Calculated properties

compound	space group	case	measured	theory	calculated E_gap [eV]
GaAlNP	P3m1	(11-20) face, 8.7 Å film	-	DFT-PBEsol	0.70
rock-salt SnTe	Fm-3m	-	band gap = 0.3 eV (0 K)	DFT-HSE06	0.36
InGaP2	P3m1	(11-20) surface, 4.0 Å film	bulk InGaP2 (phase not stated): band gap = 1.8 eV	HSE06@PBE	2.61
AlN	F-43m	(110) surface, 10.9 Å film	bulk AlN (zinc blende, F-43m): band gap = 5.34 eV (indirect)	r2SCAN+D3(BJ)	3.07
wurtzite ZnSe	P6_3mc	(10-10) face, 6.9 Å film	bulk ZnSe (wurtzite, P63mc): band gap = 2.8 eV (0 K, direct)	HSEsol	2.88
MgPb4SnS6	P2/m	(110) face, 10.8 Å film	-	DFT-HSE06	1.18
CdI2-type HfSe2	-	2D sheet, 5 layers	bulk HfSe2 (CdI2-type layered hexagonal, P-3m1): band gap = 1.22 eV (single crystal, 300 K, optical absorption)	PBE+D3(BJ)	0.34
ScTaRu2	Fm-3m	(110) face, 6.7 Å film	-	r2SCAN+SOC	0.00
CoWP	Pnma	(010) face, 3.8 Å film	-	DFT-PBEsol	0.00
ordered Mg0.5Hg0.5S	P4/mmm	(110) face, 13.6 Å film	-	DFT (LDA)	0.00
GeSc2Te4	I-4m2	(100) face, 8.9 Å film	-	HSE03	0.99
rhombohedral perovskite LaAlO3	-	-	band gap = 5.6 eV (single crystal, optical measurement)	HSE06@PBE	5.84
Hg2ZnTe3	Imm2	(100) face, 9.1 Å film	-	revPBE+D3(BJ)	0.94
Li2ZrMoO6	R-3	-	-	HSE06@PBE	3.99
ordered PbS0.5Se0.5	R-3m	-	PbS0.5Se0.5 (alloy, Fm-3m): band gap = 0.33 eV (300 K)	DFT-PBEsol	0.18
HfSSe	C2/m	-	-	SCAN	1.01
Sb2SeTe2	R3m	2D sheet, 2 layers	bulk Sb2SeTe2 (alloy, R-3m): band gap = 0.24 eV (300 K, infrared transmission)	r2SCAN+D3(BJ)	0.50
SnGeS3	P21/c	sheet, 2 layers	bulk SnGeS3 (P21/c): band gap = 2.23 eV	DFT-r2SCAN	1.77
Ge2NI	Pmn2_1	2D sheet, 1 layer	-	DFT-PBE	0.83
rhombohedral Bi2Se3	-	2D sheet, 2 layers	Bi2Se3 (tetradymite-type layered, R-3m): optical gap = 0.82 eV (few layers, film, 2 layers, optical absorption)	r2SCAN+D3(BJ)	0.75
YSc3In2P5N	C2/m	-	-	DFT (LDA)	0.00
ZrSnSSe3	Cm	-	-	PBE+D3(BJ)	0.37
RhAl	R-3m	-	-	SCAN	0.00
rock-salt SrTe	Fm-3m	-	smallest direct gap = 3.6 eV (optical spectroscopy)	WC	1.58
zinc-blende SiGe	F-43m	-	Si0.5Ge0.5 (alloy, amorphous): optical gap = 1.43 eV (film, hydrogenated a-Si,Ge:H, about 50 at.% Ge, magnetron sputtered, Tauc plot)	DFT-HSE06	1.10
w-BN	P63mc	(11-20) surface, 11.5 Å film	bulk BN (hexagonal (α-BN), P63/mmc): band gap = 6.0 eV (approximate)	HSE06@PBE	5.45
Sc2O3	R-3c	-	Sc2O3 (Ia-3): band gap = 6.3 eV	revPBE	4.23
wolframite-type InTaO4	-	-	-	DFT-PBEsol	3.61
HgZnSeTe	R3m	(11-20) face, 6.5 Å film	-	DFT-r2SCAN	1.32
ordered CdCl1.5Br0.5	P3m1	-	-	PBE+D3	2.88
ordered Hf0.5Zr0.5O2	Pc	(010) face, 10.1 Å film	-	DFT-PBEsol	3.42
cubic SrF2	Fm-3m	(311) face, 8.8 Å film	-	HSE06@PBE	7.07